Computed values

B3PW91 run on VAlO4 (F-43m) finished: calculated largest eigenvalue gap in the neighborhood of the Fermi level = 5.236 eV, calculated energy gap between occupied and unoccupied states = 5.236 eV
HSE run on Pb8S3SeTe4 (R-3m) finished: calculated largest eigenvalue gap in the neighborhood of the Fermi level = 0.999 eV, calculated energy gap between occupied and unoccupied states = 0.999 eV
GGA-PBEsol run on HgCdMg2Se4 (P1), substitutional Ga impurity at the Hg site, 1 in every 4 substituted finished: calculated largest eigenvalue gap in the neighborhood of the Fermi level = 0.961 eV, calculated energy gap between occupied and unoccupied states = 0.000 eV
TASK run on pyrite-type GeN2, substitutional Mg impurity at the Ge site, 6.25% Mg doping finished: calculated largest eigenvalue gap in the neighborhood of the Fermi level = 3.093 eV, calculated energy gap between occupied and unoccupied states = 0.000 eV
HSE06+D3(BJ) run on GaIn3Se2S2 (Pm), neutral In-on-Ga antisite defect (next to 1 In and 3 S), 32-atom simulation cell finished: calculated largest eigenvalue gap in the neighborhood of the Fermi level = 1.496 eV, calculated energy gap between occupied and unoccupied states = 1.496 eV
DD-r2SCANH run on ordered CsBr0.6I0.4 (C2/m), substitutional S impurity at the I site, 1 in every 6 substituted (remark: doubtful) finished: calculated largest eigenvalue gap in the neighborhood of the Fermi level = 4.427 eV
DD-RSH-CAM run on epsilon-InSe, substitutional Cd impurity at the Se site (site 1 of 2), 1 in every 16 substituted finished: calculated largest eigenvalue gap in the neighborhood of the Fermi level = 0.582 eV; vs observed: undoped InSe (P-6m2): band gap = 1.31 eV (4 K, near-band-edge photoluminescence peak)
HSE12s run on Hf2TiVO8 (Pmmm) (remark: doubtful) finished: calculated largest eigenvalue gap in the neighborhood of the Fermi level = 3.234 eV